{"compound": "Ti2PdZn", "space_group": "No. 123", "system": "+1% biaxial strain parallel to (001)", "method": "PBEsol", "remark": "without LO-TO splitting", "top optical phonon [cm-1]": 255}
{"compound": "NbP", "space_group": "I41md", "method": "PBEsol", "remark": "without LO-TO splitting", "top optical phonon [cm-1]": 390, "measured": "highest zone-centre phonon 391 cm⁻¹ (single crystal, Raman at room temperature)"}
{"compound": "In3AlPAs3", "space_group": "Pm", "method": "PET-OMAD-S (machine-learned potential)", "remark": "without LO-TO splitting", "top optical phonon [cm-1]": 394}
{"compound": "Rb4CuPBr3", "space_group": "No. 187", "method": "RPBE", "remark": "without LO-TO splitting", "top optical phonon [cm-1]": 474}